ZnAu2Ba2 (Immm, #71); GGA-PBEsol; bulk resistivity at room temperature 42 μΩ cm
CuAg5 (Pmmm, #47); GGA-PBEsol; bulk resistivity at room temperature 2 μΩ cm
Ti4RuCu (P4/mmm); r²SCAN; bulk resistivity at room temperature 23 μΩ cm
ZnSr (Cmcm, #63), same cell size and shape as SrAl; r²SCAN; bulk resistivity at room temperature 30 μΩ cm
TiNiP (P63/mmc); GGA-PBEsol; bulk resistivity at room temperature 74 μΩ cm
ZnAu3 (Pm-3m, #221); GGA-PBEsol; bulk resistivity at room temperature 15 μΩ cm
VTaCSi (P-3m1, #164); GGA-PBEsol; bulk resistivity at room temperature 25 μΩ cm
ordered Ba0.5Sr0.25Ca0.25 (Cmm2, #35); GGA-PBEsol (remark: doubtful); bulk resistivity at room temperature 55 μΩ cm
Zr6CN5 (R32, #155); GGA-PBEsol; bulk resistivity at room temperature 72 μΩ cm
InAuSb (P4/nmm, #129); r²SCAN; bulk resistivity at room temperature 18 μΩ cm
CuBaGe (P6_3/mmc, #194); r²SCAN; bulk resistivity at room temperature 31 μΩ cm
InLi2 (I4/mmm, #139), same cell size and shape as Mg2In; r²SCAN; bulk resistivity at room temperature 15 μΩ cm
hcp Cd (P63/mmc), -2.25% uniaxial strain along [11-20], other dimensions held; r²SCAN; bulk resistivity at room temperature 11 μΩ cm [observed: unstrained Cd (P63/mmc): resistivity 6.83 μΩ cm (273 K)]
Ga2NP (P3m1, #156); GGA-PBEsol (remark: doubtful); bulk resistivity at room temperature 53 μΩ cm
SnY2N (R-3m, #166); GGA-PBEsol; bulk resistivity at room temperature 22 μΩ cm
CsCl-type AlRu; r²SCAN; bulk resistivity at room temperature 7 μΩ cm [observed: resistivity 14.3 μΩ cm (polycrystal, 300 K, van der Pauw)]
W3Ta (P2/m, #10); GGA-PBEsol; bulk resistivity at room temperature 4 μΩ cm
fluorite-type NiSi2, [110] axis strained by +3%, remaining dimensions unchanged; r²SCAN; bulk resistivity at room temperature 11 μΩ cm [observed: unstrained NiSi2 (Fm-3m): resistivity 50 μΩ cm]
RuAgZn2 (Fm-3m); GGA-PBEsol; bulk resistivity at room temperature 5 μΩ cm
Y2MgB6 (P6/mmm, #191); GGA-PBEsol; bulk resistivity at room temperature 36 μΩ cm
Mo4AlGeC2 (P-6m2); r²SCAN; bulk resistivity at room temperature 42 μΩ cm
Al3SrSi (I4mm, #107); r²SCAN; bulk resistivity at room temperature 19 μΩ cm
InTi2Si (P4/mmm, #123); GGA-PBEsol; bulk resistivity at room temperature 27 μΩ cm
CuAg3 (P-6m2); GGA-PBEsol; bulk resistivity at room temperature 3 μΩ cm
CuV2 (Fmmm, #69); GGA-PBEsol; bulk resistivity at room temperature 18 μΩ cm
PdCo3Si4 (R3, #146); GGA-PBEsol; bulk resistivity at room temperature 34 μΩ cm
RuBe2 (P6_3/mmc, #194); GGA-PBEsol; bulk resistivity at room temperature 39 μΩ cm
Al5CuZr (P4/mmm, #123); GGA-PBEsol; bulk resistivity at room temperature 30 μΩ cm
ScPt2Si2 (C2/m); r²SCAN; bulk resistivity at room temperature 18 μΩ cm
AlPd2La (Pmmn, #59); r²SCAN; bulk resistivity at room temperature 26 μΩ cm
CuZrHf (P4/nmm, #129); GGA-PBEsol; bulk resistivity at room temperature 28 μΩ cm
rocksalt ZrN, (111) in-plane biaxial strain of +3%; GGA-PBEsol; bulk resistivity at room temperature 13 μΩ cm [observed: unstrained ZrN (cubic, Fm-3m): resistivity 21.1 μΩ cm]